Computed values

With DFT-r2SCAN, we obtain for a neutral In-on-Y antisite defect in trigonal InAuY (P31m) (vs. pure elements, 27 atoms/cell) a ΔE_f of 2.1 eV.

Calculations on As substituting for Ge (site 1 of 3) in Ba2Mg3AlGe4 (P-4m2) (25% As) with vdW-DF-C09 yield a mean density of states in a window of roughly ±0.4 eV centred on E_F of 0.230 states/eV per atom.

Calculations on substitutional Ca on the Y site (site 2 of 2) in hexagonal PtYAs (P6_3/mmc) (Ca doping level: 6.25%) with optPBE-vdW yield a mean density of states in a window of roughly ±0.4 eV centred on E_F of 0.265 states/eV per atom.

Calculations on substitutional Ta on the Zr site (4-fold site) in orthorhombic GaZr4C2 (Cmcm) (on 1 of 24 sublattice sites) with MS-PBEl yield a mean density of states in a window of roughly ±0.4 eV centred on E_F of 0.482 states/eV per atom.

Calculations on As substituting for Te in WMo2S5Te (P3m1) (1 in 7) with DFT-HSE06 (remark: doubtful) yield a total spin magnetic moment of the cell of 0.500 Bohr magnetons and a largest local spin magnetic moment μ_spin of 0.043 Bohr magnetons.

With DFT-HSE06, we obtain for the (11-20) surface of OsTlO3 (R-3) (8.2 Å film) a calculated minimum direct band gap of 0.356 eV.

Calculations on CuS (F-43m) with HISS yield a mean density of states in a window of roughly ±0.4 eV centred on E_F of 0.614 states/eV per atom.

With GAM, we obtain for the (001) tetragonal AlFe2 surface (I4_1/amd) (slab thickness = 16.7 Å) (remark: doubtful: it includes the strain energy of another functional's geometry) a surface energy σ of 2.4 J/m2.

With DFT (LDA), we obtain for the (11-20) surface of BaSr2Cu (R-3m) (10.9 Å film) (remark: doubtful: it includes the strain energy of another functional's geometry) a surface energy σ of 0.5 J/m2.

With DFT-r2SCAN, we obtain for rhombohedral BiY2SbO6 (R3) a hole effective mass (harmonic mean over directions) of 3.135 m_e and an E_mix (ref. YBiO3 and YSbO3, both R3c) of 16.16 meV per atom.

Calculations on tetragonal RuNb8 (I4/mmm) with WC yield a mean density of states in a window of roughly ±0.2 eV centred on E_F of 0.915 states/eV per atom.

With DFT-r2SCAN, we obtain for the (11-20) rhombohedral AgAsO3 surface (R-3) (slab thickness = 9.8 Å) an EA of 5.1 eV.

With r2SCAN+rVV10, we obtain for substitutional Cu on the Pt site in cubic ZnPt4La (F-43m) (on 1 of 16 sublattice sites) a substitution energy E_sub of 0.5 eV.

With HSE06+D3(BJ), we obtain for a neutral Mo vacancy defect (next to 5 Se and 1 Te) in monoclinic ordered TaMoSe3.5Te0.5 (Pm) (vs. pure elements, 24 atoms/cell) (remark: doubtful: it includes the strain energy of another functional's geometry) a ΔE_f of 3.7 eV.

Calculations on monoclinic Ga7Cu2Sr3 (C2/m) with PET-OMAD-S (machine-learned potential) yield a ΔE_f of -0.4 eV/atom.

With DD-RSH-CAM, we obtain for substitutional In on the Al site (site 1 of 2) in tetragonal ordered Ga0.4Al0.6N (I4/mmm) (on 1 of 15 sublattice sites) a calculated width of the largest electronic gap close to E_F of 3.965 eV and a calculated E_LUMO − E_HOMO of 3.965 eV. When Ga0.4Al0.6N (alloy, P63mc) is measured, the band gap is 5.0 eV (film, 10 K, band-edge photoluminescence peak).

With vdW-DF-cx, we obtain for In substituting for Pb in AgPb2ClBr4 (C2/m) (1 in 6) a total spin magnetic moment of the cell of 0.993 Bohr magnetons and a largest local spin magnetic moment μ_spin of 0.316 Bohr magnetons.

With DFT-PBEsol, we obtain for the (100) surface of Ta2RuPt (I4/mmm) (6.1 Å film) a calculated bandgap energy of 0.0 eV.

With rSCAN, we obtain for a neutral Mg vacancy (next to 1 Ca, 10 Mg and 1 Zr) in CaMg14Zr (P-6m2) (32-atom cell) (remark: doubtful) a mean density of states in a window of roughly ±0.4 eV centred on E_F of 0.483 states/eV per atom.

Calculations on Bi substituting for Te (next to 4 Cd) in Mg3Cd3Se4Te2 (P3m1) (1 in 8) with DFT-r2SCAN yield an a-axis length of 4.370 Å, a c-axis lattice parameter of 21.62 Å, an average bond length at the dopant site (4 nearest neighbors) of 2.829 Å and a relative change in mean atomic volume of 0.128 %.

With DFT-r2SCAN, we obtain for the (10-10) hexagonal Ga2RhSr6 surface (P-62m) (slab thickness = 22.9 Å) a vacuum work function of 2.4 eV.

With DFT-r2SCAN, we obtain for cubic PdRh7 (Fm-3m) an a-axis length of 7.637 Å.

With DFT-r2SCAN, we obtain for a neutral La vacancy defect in tetragonal RuPd3La2Ge4 (P-4m2) (30 atoms per supercell) a mean density of states in a window of roughly ±0.4 eV centred on E_F of 0.454 states/eV per atom.

With DFT-PBEsol, we obtain for monoclinic Co6Cr2MnGe3 (C2/m) a ρ_calc of 8.820 g/cm³, an average nearest-neighbour interatomic distance of 2.456 Å, an a-axis length of 8.121 Å, a lattice parameter b of 5.568 Å, a c-axis lattice parameter of 6.306 Å and an angle between the a and c axes of the conventional cell of 105.3 degrees.